Simulation summary

1. InBi, (100) film, about 12 Å thick, with As for the outermost Bi: GGA-PBE calculated energy band gap 0.00 eV
2. scheelite-type RbTcO4: mBJ calculated energy band gap 4.20 eV
3. Hf2TiZrO8 [P-42m]: GW (G₀W₀@PBE) calculated energy band gap 5.38 eV
4. HfZrTiSnS8, sheet: HSEsol calculated energy band gap 1.45 eV
5. InGa2As2Bi(11-20) [P3m1, no. 156], 6.4 Å film: GGA-PBEsol calculated energy band gap 0.26 eV
6. CsMgCl3 [R-3m]: GGA-PBE calculated energy band gap 5.04 eV [measured: CsMgCl3 (P63/mmc): band gap = 8.5 eV]
7. HgZnSSe(11-20) [P3m1, no. 156], 8.0 Å film: HSEsol calculated energy band gap 2.13 eV
8. orthorhombic GeS [Pnma, no. 62], two-dimensional structure, 2 layers: rev-vdW-DF2 calculated energy band gap 1.40 eV [measured: GeS (Pnma): band gap = 1.6 eV (nanostructure, 60 layers, absorption edge)]
9. BN [Fmm2], sheet, 5 layers: GLLB-SC calculated energy band gap 7.25 eV [measured: BN (hexagonal, P63/mmc): band gap = 5.9 eV (monolayer, 298 K, approximate value)]
10. K3AuGe4 [Pmmn]: HSE06@PBE calculated energy band gap 1.12 eV
11. PtCuSn2(0 1 0) [Pnnm, no. 58], 7.1 Å film: GGA-PBE calculated energy band gap 0.00 eV
12. ZrTiCS(11-20) [R3m, no. 160], 6.7 Å film: RPBE calculated energy band gap 0.00 eV
13. rhombohedral BiI3 [R-3, no. 148]: HSE calculated energy band gap 3.02 eV [measured: band gap = 1.7 eV (direct)]
14. beta-Sn(0 0 1), 11.1 Å film: GGA-PBEsol calculated energy band gap 0.00 eV [measured: bulk Sn (I41/amd): band gap = 0 eV (a metal, no gap)]
15. Ta2C(0 0 1) [Fd-3m, no. 227], 6.6 Å film: r²SCAN calculated energy band gap 0.00 eV [measured: bulk Ta2C (hexagonal L'3 type, P63/mmc): band gap = 0 eV (a metal, no gap)]
16. PbSn3O4 [Amm2]: HSEsol calculated energy band gap 0.62 eV
17. CaAl2Si2(11-20) [P-3m1, no. 164], 8.3 Å film: PBE+D4 calculated energy band gap 0.39 eV [measured: bulk CaAl2Si2 (CaAl2Si2 type, P-3m1): band gap = 0 eV (a metal, no gap)]
18. HfSSe [C2/m, no. 12], two-dimensional structure, 3 layers: HSE06@PBE calculated energy band gap 1.43 eV
19. GaAl2As3(11-20) [P3m1, no. 156], 8.0 Å film: PBE0@PBE calculated energy band gap 2.46 eV
20. MgCdZn2O4(0 1 0) [Amm2, no. 38], 7.9 Å film: DFT-LDA calculated energy band gap 0.00 eV
21. NiAgCu2 [P3m1, no. 156]: r²SCAN calculated energy band gap 0.00 eV
22. chalcopyrite AgGaS2: HSE calculated energy band gap 2.23 eV [measured: band gap = 2.75 eV (chalcopyrite)]
23. Tl2TiF6 [P-3m1], (11-20) surface, 5.9 Å film: r²SCAN calculated energy band gap 4.22 eV
24. NaSnN(11-20) [P63mc, no. 186], 8.3 Å film: GGA-PBEsol calculated energy band gap 0.61 eV
25. BP(11-20) [R-3m, no. 166], 6.4 Å film: GGA-PBEsol calculated energy band gap 0.38 eV [measured: bulk BP (F-43m): band gap = 2.02 eV]
26. Na4MgTe2Cl2 [I4/mmm, no. 139]: r²SCAN calculated energy band gap 1.35 eV
27. Sc3InGaN5 [R3m, no. 160]: r²SCAN calculated energy band gap 1.50 eV
28. Sn3PbSe3S [P4/mmm, no. 123]: r²SCAN calculated energy band gap 0.00 eV
29. ordered Hf0.5Zr2.5N4 [R-3m, no. 166]: DFT-LDA calculated energy band gap 0.52 eV
30. Al5PSb3As [Cm, no. 8]: GGA-PBEsol calculated energy band gap 0.72 eV
31. orthorhombic perovskite SrZrO3(1 0 0) [Pnma, no. 62], 11.8 Å film: GGA-PBE calculated energy band gap 3.62 eV
32. WMoS2Se2 [Cm, no. 8]: SCAN calculated energy band gap 1.01 eV [measured: WMoS2Se2 (alloy, P63/mmc): optical gap = 1.74 eV (nanostructure, UV-Vis absorbance)]